DFT results

compound & symmetry & case & experimental value & method & remark & average volume per atom [Å³ per atom] \\
\hline
C$_6$H$_2$B$_2$Cl$_2$O$_4$ & #2 & at 6 GPa & C6H2B2Cl2O4 (P-1) at ambient pressure: volume 13.04 Å³/atom (100 K, diffraction) & rVV10 & - & 10 \\
Hg1 Na1 & #166 & at 4 GPa & Hg1 Na1 (Cmcm) at ambient pressure: volume 25.26 Å³/atom (diffraction) & PBEsol & - & 22 \\
Cu1 Ni1 Pd1 Sn1 & #47 & - & - & SevenNet-0 (machine-learned potential) & - & 15 \\
TaTe$_2$ (tantalum ditelluride) & #42 & - & TaTe2 (C2/m): volume 26.32 Å³/atom (diffraction) & HSE06+D3(BJ) & - & 25 \\
Hf2MnIr2NiAl2 & P-4m2 & - & - & PBEsol & - & 15 \\
Sn1 Y1 Zn1 & #194 & - & - & r²SCAN+SOC & - & 23 \\
BaCaZn4As4 & Cmmm & - & - & PBEsol & - & 21 \\
Au1 Mn3 N1 & #115 & - & - & SCAN & - & 13 \\
Cu1 Ir1 Sc2 & #225 & - & - & r2SCAN & - & 17 \\
Ne (neon) & #225 & at 4 GPa & - & rVV10 & doubtful: two programs disagree under rVV10 & 13 \\
Au1 Co1 In6 Ni1 Pd1 & #6 & - & - & r2SCAN & - & 19 \\
CrTe$_2$ (chromium ditelluride) & #12 & - & - & rev-vdW-DF2 & - & 25 \\
Cu3 Mo2 & #129 & - & - & LDA & - & 13 \\
Ge1 Mn2 O6 Zn1 & #146 & - & - & r2SCAN & - & 10 \\
Cu3SbSe4 & I-42m & - & volume 22.59 Å³/atom (diffraction) & PBEsol & - & 22 \\
Ba1 Bi4 Hg2 & #65 & - & - & rev-vdW-DF2 & - & 32 \\
C4 Ta5 Zr1 & #156 & - & - & PBEsol & - & 13 \\
Ge3 Sn1 & #160 & at 1.5 GPa & - & GFN1-xTB (tight binding) & - & 26 \\
D022 tantalum trialuminide & #139 & - & volume 15.75 Å³/atom (293 K, diffraction) & TPSS & - & 16 \\
Ga2 N7 Sc3 Y2 & #160 & - & - & MACE-MPA-0 (machine-learned potential) & - & 12 \\
HfZr2Ni4Ge2Si2 & Immm & - & - & r2SCAN & - & 14 \\
Ag1 Br2 Cl1 Cs1 & #139 & - & - & MACE-MPA-0 (machine-learned potential) & - & 34 \\
Ga$_2$S$_3$ (gallium(III) sulfide) & #8 & - & Ga2S3 (Cc): volume 21.34 Å³/atom (294 K, diffraction) & HSE06 & - & 24 \\
Cu$_2$GeTe$_3$ (copper germanium telluride) & #43 & - & - & PET-OMAD-S (machine-learned potential) & - & 26 \\